Formula  Symmetry  System  Method  Remark  Work function [eV]  lab value
intermetallic MoSn2 (0001) surface  P6222  9.9 Å thick layer  PBEsol  -  4.25  -
GeSiC2  R3m  (11-20) surface, 9.5 Å film  PBE  -  4.66  -
intermetallic CoMn (10-10) surface  R-3m  4.2 Å thick layer  PBEsol  doubtful  4.97  -
GeS2  -  indium atom occupying a germanium lattice site in a sheet, x_In = 12.5%  LDA  -  5.63  -
intermetallic TaW  -  (100)-oriented film, around 8 angstroms thick, outermost tantalum swapped out for molybdenum  r2SCAN  -  3.97  -
HfSeTe  P3m1  isolated sheet, 1 ML  LDA  doubtful  4.97  -
NbS2 (niobium sulfide)  P42/mnm  (001) slab, 6.6 Å thick layer  PBEsol  -  5.20  -
CoNiGeSi (001) surface  P21/m  17.8 Å thick layer  PW91  -  4.47  -
hexagonal close-packed Pd (10-10) surface  -  4.8 Å thick layer  PBE  -  5.24  Pd (Fm-3m): work function 5.12 eV (given as minus the chemical potential of the bulk metal)
body-centered cubic Mo (001) surface  -  7.9 Å thick layer  LDA  -  4.25  work function 4.4 eV (single crystal, (001) face)
HfC (hafnium carbide)  P63mc  (11-20) slab, 7.6 Å thick layer  LDA  -  3.72  HfC (Fm-3m): work function 3.4 eV
CuAl2-type Zr2Rh (101) surface  -  10.5 Å thick layer  PBEsol  -  3.83  -
C54 TiSi2 (100) surface  -  7.2 Å thick layer  PBE  -  3.89  TiSi2 (Fddd): work function 4.53 eV (photoemission in ultrahigh vacuum)
CoSi2 (cobalt silicide)  -  (110)-oriented film, around 11 angstroms thick, outermost silicon swapped out for platinum  PBEsol  -  5.36  -
Au  -  (111)-oriented film, around 12 angstroms thick, outermost gold swapped out for silver  PBEsol  doubtful  4.69  -
intermetallic RuNiAl2 (110) surface  P4/mmm  10.5 Å thick layer  PBE  -  4.78  -